First-principles data

Q: What does PBEsol give for Ge2ScSb3Te4Se4 (Cm)?
A: The density is 5.866 g/cm³, the mean distance to the nearest neighbour is 2.726 Å, the lattice constant a is 13.05 Å, the lattice constant b is 5.745 Å, the lattice constant c is 11.76 Å and the β of the conventional cell is 117.5 °.

Q: What does WC give for HfZrTi₂O₈ (Cmm2)?
A: The calculated smallest direct gap is 2.455 eV.

Q: What does rev-vdW-DF2 give for SnSiTe (P4/nmm)?
A: The volume is 26.5 Å³ per atom.

Q: What does PBE give for ordered InSb₀.₅As₀.₅ (P4̄m2) (P4̄m2 configuration, 67% heteroatomic pairs)?
A: The density is 5.417 g/cm³ and the mean distance to the nearest neighbour is 2.740 Å.

Task: estimate the vdW-DF-cx result for WMo3S8 (Cm) (+1% uniaxial strain along [010]).
Answer: volume 17.6 Å³ per atom

Q: What does PBE give for Al5P3As2 (R3m)?
A: The formation energy is -0.57 eV per atom.

Task: estimate the PBEsol result for MgCdZnO₃ (P2₁) (remark: doubtful: it relaxed to a cell whose proportions differ from the given one's by over 8%).
Answer: formation energy -1.73 eV per atom

Task: estimate the r2SCAN+rVV10 result for Lu2Pb2O7 (C2/m).
Answer: lowest optical phonon at the zone centre (negative if imaginary) -137.7 cm⁻¹

Task: estimate the GW (G0W0 from PBE) result for TiO₂ (P3₂21).
Answer: calculated smallest direct gap 5.685 eV
As measured, TiO2 (anatase, I41/amd) has a smallest direct gap of 3.5 eV.

Task: estimate the SevenNet-l3i5 (machine-learned potential) result for Mn₃Al (I4/mmm) (remark: doubtful: it relaxed to a cell whose proportions differ from the given one's by over 8%).
Answer: volume 12.0 Å³ per atom

Q: What does PBE give for ordered Ge₁.₅Si₁.₅N₄ (P6̄) ((0001) biaxial strain, ε = +1.5%)?
A: The lattice constant a is 8.004 Å, the lattice constant c is 2.998 Å, the density is 4.135 g/cm³, the mean distance to the nearest neighbour is 1.788 Å, the shortest distance from N to its first shell of neighbours is 1.759 Å and the longest distance from N to its first shell of neighbours is 1.890 Å.

Task: estimate the PET-OMAD-S+D3(BJ) (machine-learned potential) result for RbMg₂AsSe (I4̄m2) ((001) biaxial strain, ε = -1.5%).
Answer: energy relative to the unstrained cell 3.405 meV/atom and mean in-plane stress, positive in tension -1.204 GPa

Task: estimate the HSE06@PBE result for a freestanding sheet of HfS₂.
Answer: electron affinity 4.73 eV

Task: estimate the r²SCAN result for Heusler ZrCo2Sn (Fm-3m).
Answer: magnetic moment 0.50 μB per atom
Experiment gives it a saturation moment per atom of 0.45 μB (polycrystal, SQUID magnetometry).

Task: estimate the rigid-ion Morse (force field) result for GeTiO₄ (F4̄3m).
Answer: volume 22.0 Å³ per atom

Q: What does PBE give for Ni₁₆Cd₆Ge₇ (Fm3̄m)?
A: The largest spin moment on one atom is 0.000 μB.

Q: What does MACE-MPA-0 (machine-learned potential) give for Mg2SnCdS4 (P4/mmm)?
A: The bulk modulus is 63 GPa.

Task: estimate the r²SCAN result for AuVOSe (Pmm2).
Answer: density of states within about 0.2 eV of the Fermi level 0.453 states/eV per atom, mean Fermi velocity 3.855 10⁵ m/s, spin polarisation near the Fermi level 26.80 % and largest spin moment on one atom 1.514 μB

Task: estimate the PBEsol result for InGaO₃ (Cm) (uniaxially strained by -1.5% along [010]).
Answer: hole mass (harmonic mean over directions) 2.857 m_e, energy relative to the unstrained cell 1.685 meV/atom and uniaxial stress, positive in tension -2.805 GPa

Q: What does LDA give for Mn5O8 (C2/m)?
A: The calculated band gap is 0.00 eV.

Q: What does HSEsol give for a freestanding sheet of TiSTe (in the unit cell of HfSTe)?
A: The calculated band gap is 0.54 eV.

Task: estimate the rVV10 result for ordered In₀.₇₅Al₀.₂₅As (R3m).
Answer: calculated band gap 0.00 eV

Task: estimate the PET-OMat-S (machine-learned potential) result for Hf₂TiNiSi₈ (Pm).
Answer: bulk modulus 110 GPa

Q: What does PET-OMat-S (machine-learned potential) give for Ru₂NiAg (R3̄m)?
A: The lowest optical phonon at the zone centre (negative if imaginary) is 71.90 cm⁻¹.

Q: What does PBE give for Hf₃CoNiSi₃ (Amm2) ((001) biaxial strain, ε = -1.6%)?
A: The density of states within about 0.4 eV of the Fermi level is 0.576 states/eV per atom, the energy relative to the unstrained cell is 7.291 meV/atom and the mean in-plane stress, positive in tension is -4.909 GPa.

Q: What does AM05 give for θ-TaN (P-6m2) (remark: doubtful: it includes the strain energy of another functional's geometry)?
A: The formation energy is -1.45 eV per atom.
Experimentally, TaN (phase not stated) has a formation enthalpy of -58.2 kcal/mol (298 K).

Task: estimate the PBEsol result for CaAl2ZrO6 (P4/mmm).
Answer: formation energy -3.03 eV per atom

Q: What does LDA give for ordered Ge₀.₂₅Si₀.₇₅O₂ (Immm) (remark: doubtful: it includes the strain energy of another functional's geometry)?
A: The formation energy is -2.79 eV per atom.

Task: estimate the PBE+U result for Fe6CdO8 (I4/m).
Answer: magnetic moment 0.00 μB per atom

Task: estimate the PBEsol result for L12 NbCo₃.
Answer: mean Fermi velocity 2.639 10⁵ m/s, shear modulus (Hill average) 148.3 GPa, Young's modulus (Hill average) 374.4 GPa, elastic constant C11 408.8 GPa, elastic constant C12 189.7 GPa and elastic constant C44 181.5 GPa

Task: estimate the LDA result for BiSb (P21/m).
Answer: bulk modulus 43 GPa

Q: What does HSE06@PBE give for ordered Ga₀.₂₅Al₀.₇₅As (Amm2) ((100) biaxial strain, ε = +2.4%)?
A: The calculated smallest direct gap is 1.545 eV.
Measurements on unstrained Ga0.25Al0.75As (alloy, F-43m) find a smallest direct gap of 2.42 eV (300 K, Schottky barrier photoresponse).